Computed values

Q: What does DFT (LDA) give for ZrNi6Si6 [#191] ([0001] axis strained uniaxially by +1.5%)?
A: The calculated energy band gap is 0.00 eV.

In the lab, Li2O (Fm-3m) shows a band gap of 8.0 eV (single crystal).
Task: estimate the RPBE result for Li2O (lithia) [#224].
Answer: calculated energy band gap 2.61 eV

Q: What does DFT (r2SCAN) give for Mg2ZnO3 [#164]?
A: The calculated energy band gap is 3.90 eV.

Q: What does WC give for Cs2HgF4 [#139] ((001) in-plane biaxial strain of +1.5%)?
A: The calculated energy band gap is 2.15 eV.

Task: estimate the LAK result for SrCaAsI [Pmm2] (+1% biaxial strain in the (001) plane).
Answer: calculated energy band gap 1.05 eV

Task: estimate the GW (G0W0 from PBEsol) result for Al2AsSb [P-4m2] (-3% uniaxial strain along [100], other dimensions held).
Answer: calculated energy band gap 1.08 eV

When GaPO4 (P3121) is measured, the band gap is 7.1 eV.
Task: estimate the PBE0@PBE result for quartz-type gallium orthophosphate.
Answer: calculated energy band gap 7.60 eV

As measured, Si0.5Ge0.5 (alloy, amorphous) has an optical gap of 1.43 eV (film, hydrogenated a-Si,Ge:H, about 50 at.% Ge, magnetron sputtered, Tauc plot).
Task: estimate the DFT-PBEsol result for SiGe [#8] (strained +1.5% in shear between [010] and [001]).
Answer: calculated energy band gap 0.47 eV

Task: estimate the r2SCAN+rVV10 result for HfWSe2Te2 [#10].
Answer: calculated energy band gap 0.00 eV

Task: estimate the DFT-PBE result for SnGe2Si7 [#160].
Answer: calculated energy band gap 0.19 eV

Q: What does r2SCAN+rVV10 give for Cr3NbN4 [#123] (fixed Ti3NbN4 cell)?
A: The calculated energy band gap is 0.00 eV.

Task: estimate the GW (G0W0 from PBE) result for Al4P3As [Amm2] (+1.2% uniaxial strain along [010]).
Answer: calculated energy band gap 2.07 eV

Experiment gives In2S3 (γ, P-3m1) an optical gap of 1.44 eV (300 K, Sb-doped, absorption).
Q: What does GW (G0W0 from LDA) give for γ-In2S3 [P-3m1] (+2% biaxial strain in the (0001) plane, other dimensions held)?
A: The calculated energy band gap is 1.22 eV.

Experiment gives AgSbSe2 (Fm-3m) a band gap of 0.58 eV (298 K).
Q: What does hybrid DFT (HSE06) give for AgSbSe2 (silver antimony selenide) [#156]?
A: The calculated energy band gap is 0.73 eV.

Q: What does DFT-PBEsol give for InAlAsSb [#25] ((001) in-plane biaxial strain of +0.5%) (remark: doubtful: the gap is so narrow that the bands may be crossed or inverted)?
A: The calculated energy band gap is 0.04 eV.

Q: What does HSE06@PBE give for In2PI [#160]?
A: The calculated energy band gap is 1.24 eV.

Task: estimate the PBE0 result for Hf2TiS3Se3 [#156].
Answer: calculated energy band gap 1.47 eV

Q: What does DFT (r2SCAN) give for Ru3PtNi3Ge4 [#156] ((0001) in-plane biaxial strain of -2.25%)?
A: The calculated energy band gap is 0.00 eV.

Q: What does DFT-PBEsol give for TaWCo6 [P-6m2] (spins ferromagnetic)?
A: The calculated energy band gap is 0.00 eV.

As measured, Se (P3221) has a band gap of 1.8 eV (hexagonal selenium, quoted experimental value).
Q: What does hybrid DFT (HSE06) give for gray selenium (Se)?
A: The calculated energy band gap is 1.06 eV.

Q: What does DFT-PBE give for Mg2CdHg2Te5 [#119] ((110) plane strained biaxially by +3%, remaining dimensions unchanged)?
A: The calculated energy band gap is 0.45 eV.

Task: estimate the PBE0 result for LiLaV2O7 [#119] ([110] axis strained uniaxially by +3%).
Answer: calculated energy band gap 2.28 eV

Task: estimate the optB88-vdW result for Au2IBr [#109].
Answer: calculated energy band gap 1.81 eV

Task: estimate the HSE06@PBE result for WMoO6 [P21/m].
Answer: calculated energy band gap 1.79 eV

Q: What does DFT (r2SCAN) give for K2ZnZrO4 [#216]?
A: The calculated energy band gap is 2.32 eV.

Q: What does PBE0 give for Sc3InN4 [P4/mmm] (+2% uniaxial strain along [100])?
A: The calculated energy band gap is 1.98 eV.

Q: What does DFT-PBE give for Co3NiSi8 [#47] ([001] axis strained uniaxially by +2%)?
A: The calculated energy band gap is 0.00 eV.

Q: What does GW (G0W0 from PBE) give for Si5Ge3 [P-43m]?
A: The calculated energy band gap is 0.94 eV.

As measured, SnO2 (rutile, P42/mnm) has a band gap of 3.7 eV (0 K).
Q: What does HSE06@PBE give for SnO2 (stannic oxide) [#180]?
A: The calculated energy band gap is 3.67 eV.

Q: What does DFT-PBE give for thortveitite (scandium disilicate)?
A: The calculated energy band gap is 4.29 eV.

Q: What does MS2 give for GeSnC2 [#160]?
A: The calculated energy band gap is 0.00 eV.

Task: estimate the DFT-PBE result for LuAl3O6 [R3] (-1.6% uniaxial strain along [1-100]).
Answer: calculated energy band gap 4.94 eV